[r2SCAN] CrB-type YGe, ε_[100] = -1.2%, uniaxial: V/N = 22.6 Å³/atom
[LDA] Mg3HgS3Se (Cm): V/N = 23.8 Å³/atom
[r2SCAN+D3(BJ)] TiAs₂O₆F₂ (P3̄, trigonal): V/N = 13.9 Å³/atom
[PBEsol] GaAlNP (P3m1, trigonal), ε_[0001] = +1.5%, uniaxial: V/N = 15.6 Å³/atom
[PET-OMat-S (machine-learned potential)] NbAu₂Zn₃ (P4/mmm, tetragonal): V/N = 16.2 Å³/atom
[PET-OMat-S+D3(BJ) (machine-learned potential)] ilmenite-type zinc metatitanate (R3̄, rhombohedral), ε_[0001] = +2.25%, uniaxial: V/N = 10.6 Å³/atom
[HSE06] In₃AlSb₃As (Pmm2, orthorhombic): V/N = 31.7 Å³/atom
[PET-OMAD-S (machine-learned potential)] Li2Al2Se3Te (C2): V/N = 24.4 Å³/atom
[rSCAN] Hf₃CO₂ (I4/mmm, tetragonal): V/N = 11.9 Å³/atom
[LDA] WAlS₄ (Cmmm, orthorhombic): V/N = 18.1 Å³/atom
[PET-OMAD-S (machine-learned potential)] ScAl5N6 (P3m1), -3% biaxial strain in the (0001) plane: V/N = 10.6 Å³/atom
[WC] Li2ZrP2 (P-3m1): V/N = 16.8 Å³/atom
[HSE12s] platinum trifluoride (R3̄c, rhombohedral) (remark: doubtful: it relaxed to a cell whose proportions differ from the given one's by over 8%): V/N = 15.9 Å³/atom
[LDA] In₆NP₄As (R3, rhombohedral), -1% biaxial strain parallel to (0001): V/N = 23.0 Å³/atom
[MACE-MPA-0 (machine-learned potential)] FeCo₂AlC (P4/mmm, tetragonal), +1% biaxial strain parallel to (100): V/N = 10.6 Å³/atom
[PET-OMAD-S (machine-learned potential)] B1 indium nitride, ε_[111] = +0.5%, uniaxial: V/N = 12.6 Å³/atom; vs measured: unstrained InN (P63mc): volume = 15.39 Å³/atom (diffraction)